First-principles data

[DFT-PBEsol] Sr2ZrSnO6 (space group P21/c), (010) surface, 11.5 Å film: calculated energy gap = 2.73 eV
[DFT-PBEsol] Ta3Nb3Ga2N2 (space group Cm): V/N = 14.2 Å³/atom
[DFT-PBEsol] PtCu8 (space group I4/mmm): formation enthalpy = -0.06 eV atom⁻¹
[SevenNet-l3i5 (machine-learned potential)] AgZnPSO3 (space group P1): polycrystalline transverse sound velocity = 1.955 km s⁻¹, elastic-constant Debye temperature T_D = 256.1 K
[DFT-r2SCAN] SrNi4P2 (110) surface (space group Cmmm), 14.9 Å slab: density of states within about 0.2 eV of the Fermi energy = 0.786 states/eV per atom
[DFT-r2SCAN] A15 Cr3Rh, Cu-for-Rh substitution (Cu_Rh), substituted fraction x = 1/8: ΔE_sub = 0.53 eV
[DFT-PBEsol] Mg3S2Se (space group Immm), (010) surface, 13.2 Å film: surface energy σ = 0.46 J/m2
[DFT-PBEsol] TaCo6Al5 (space group Cmmm): cell length a = 4.067 Å, b lattice parameter = 12.18 Å, c = 5.717 Å, ρ_calc = 7.852 g/cm^3, average nearest-neighbour interatomic distance = 2.468 Å, min. internuclear distance = 2.463 Å
[HISS+SOC] KHBr2 (space group I4/mcm), (100) surface, 3.6 Å film: ionisation energy = 7.87 eV
[DFT-HSE06] KMgSbBr6 (space group P312): bulk modulus B_0 = 13 GPa
[SevenNet-l3i5 (machine-learned potential)] SrLa2S2F4 (space group I4/mmm): lowest zone-center optical phonon frequency (negative if imaginary) = 67.21 cm⁻¹
[DFT-PBEsol] Ta7Nb5 (space group Cmmm), Mo-for-Nb substitution (Mo_Nb) (site 3 of 3), substituted fraction x = 1/10: ΔE_sub = -0.26 eV
[DFT-HSE06] MnCoSn4 (space group I422), (100) surface, 12.9 Å film: calculated energy gap = 0.00 eV
[DFT-PBEsol] Sn3AsTe2 (space group P-1), Se-for-Te substitution (Se_Te), substituted fraction x = 1/12: density of states within about 0.4 eV of the Fermi energy = 0.441 states/eV per atom
[DFT-PBEsol] CaCo2Si2N (100) surface (space group I4/mmm), 7.4 Å slab: density of states within about 0.2 eV of the Fermi energy = 0.737 states/eV per atom
[DFT-r2SCAN] Ti3NSe (space group Cmcm), Br-for-Se substitution (Br_Se), substituted fraction x = 1/6: ΔE_sub = 2.15 eV
[DFT-r2SCAN] Zn2SeTe (010) surface (space group Cm), 6.2 Å slab: surface energy σ = 0.37 J/m2
[DFT-PBEsol] LiNbO3-type ZnGeO3 (space group R3c), In substituting for Zn, 1 in 8 (remark: doubtful): ΔE_sub = 1.12 eV
[HSE06+D3(BJ)] Ti2VS4Te2 (space group C2/m): largest local magnetic moment (spin contribution) = 1.750 μ_B
[DFT-PBEsol] Sc4PtNi3 (space group R-3m): lowest zone-center optical phonon frequency (negative if imaginary) = 72.23 cm⁻¹
[r²SCAN+D3(BJ)] Sb4As2Te3Se (space group Cm): ρ_calc = 6.199 g/cm^3, average nearest-neighbour interatomic distance = 2.689 Å, cell length a = 11.66 Å, b lattice parameter = 4.136 Å, c = 13.39 Å, cell angle beta (conventional cell) = 114.3 deg
[DFT (LDA)] WAs2 (space group C2/m), (010) surface, 4.9 Å film: vacuum work function = 4.91 eV
[DFT (LDA)] B19′ NiTi (100) surface, 11.3 Å slab: vacuum work function = 3.45 eV
[DFT-HSE06] CaNi2Ga2 (100) surface (space group P4/nmm), 4.1 Å slab: calculated energy gap = 0.00 eV
[HISS] U3O8 (space group P-62m), Hf substituting for U, 11.1% Hf (remark: doubtful: the cell isn't fully relaxed): calculated max. energy gap near E_F = 2.342 eV, calculated occupied-unoccupied gap = 0.118 eV, total spin magnetic moment of the cell = 4 μ_B, largest local magnetic moment (spin contribution) = 0.837 μ_B; vs measured: U3O8 (Amm2): band gap = 1.89 eV (film, UV-vis spectroscopy)
[r²SCAN+D4+SOC] BaZnOS (space group Pca21), (110) surface, 10.2 Å film: calculated energy gap = 2.47 eV; vs measured: bulk BaZnOS (Cmcm): band gap = 3.9 eV (powder, diffuse reflectance)
[DFT-HSE06] CsK2OsO4 (100) surface (space group I-4m2), 9.6 Å slab: largest local magnetic moment (spin contribution) = 0.424 μ_B
[DFT-r2SCAN] cubic perovskite strontium metasilicate, Pt-for-Si substitution (Pt_Si), substituted fraction x = 1/8: ΔE_sub = 7.46 eV
[DFT-PBEsol] geikielite (magnesium titanate) (space group R-3), Cd-for-Ti substitution (Cd_Ti), 25% Cd doping: total spin magnetic moment of the cell = 2 μ_B, largest local magnetic moment (spin contribution) = 0.435 μ_B
[DFT-r2SCAN] Cs2PtBi2 (space group Cmcm): m_e* = 0.27 mₑ
[DFT-PBEsol] Ga4Al2As5Sb (space group P1), neutral As vacancy (V_As) (site 1 of 5), pure-element reservoirs, 24-atom supercell: defect formation energy = 2.62 eV
[DFT-PBEsol] Ti2Ni2Al (100) surface (space group P4/mbm), 10.1 Å slab: density of states within about 0.2 eV of the Fermi energy = 0.999 states/eV per atom